Computed values

formula & symmetry & case & method & remark & result & lab value \\
\hline
tetragonal magnesium difluoride & - & +2% uniaxial strain along [001] & LAK & - & m$_{h}$* (harmonic average over directions) 2.915 m_0; energy relative to the unstrained structure 2.144 meV per atom; tension-positive uniaxial stress 3.488 GPa & - \\
hexagonal Li3P & P63/mmc & +1% biaxial strain in the (11-20) plane & r2SCAN & - & electron effective mass m* 0.31 m_0 & - \\
VZrC$_{2}$ & P4/mmm, no. 123 & - & r2SCAN & - & ⟨ρλ⟩ (orientational average) 10.44 10⁻¹⁶ Ω m²; ρλ perpendicular to the c-axis 13.04 10⁻¹⁶ Ω m²; ρ$_{0λ}$ along c 7.455 10⁻¹⁶ Ω m²; ν (Hill average) 0.211; polycrystalline longitudinal sound velocity 8.900 km s⁻¹; polycrystalline transverse sound velocity 5.388 km s⁻¹ & - \\
BiCuMg & F$\bar{4}$3m, no. 216 & on the lattice of MgCuSn & PBEsol & - & minimum optical phonon frequency ω$_{min}$ at the Γ point (imaginary modes negative) 168.5 cm-1 & - \\
B2 WMo & Pm-3m & - & r2SCAN & - & e-ph coupling constant 0.345; electron MFP at 300 K 14.57 nm & - \\
alpha-MoB2 & P6/mmm & on the lattice of NbB2 & PBEsol & - & bulk elastic modulus 256 GPa & MoB2 (P6/mmm): bulk modulus = 317 GPa (powder, synchrotron XRD in a diamond anvil cell to 32.1 GPa) \\
MoZr3N4 & P-6m2 & - & PET-OMAD-S (machine-learned potential) & without LO-TO splitting & ω$_{max}$(Γ) 621 cm-1 & - \\
TaHf$_{2}$C$_{3}$ & P$\bar{3}$m1, no. 164 & - & PET-OMAD-S (machine-learned potential) & without LO-TO splitting & ω$_{max}$(Γ) 658 cm-1 & - \\
zincblende boron monophosphide & F$\bar{4}$3m, no. 216 & -1.5% uniaxial strain along [110] & PBEsol & without LO-TO splitting & ω$_{max}$(Γ) 826 cm-1 & unstrained BP (zinc blende, F-43m): highest zone-centre phonon = 794 cm⁻¹ (300 K, Raman scattering) \\
ScCaSiH & P$\bar{6}$m2, no. 187 & - & PBE & - & electronic DOS in a window of about ±0.2 eV centered on the Fermi energy 0.126 states/eV per atom & - \\
L12 LaTl3 & Pm-3m & - & PBEsol & - & bulk elastic modulus 54 GPa & - \\
L12 Ir$_{3}$Hf & - & -1.2% biaxial strain in the (001) plane & PET-OMAD-S (machine-learned potential) & - & energy relative to the unstrained structure 5.859 meV per atom; mean in-plane stress σ$_{∥}$ (positive = tensile) -5.251 GPa & - \\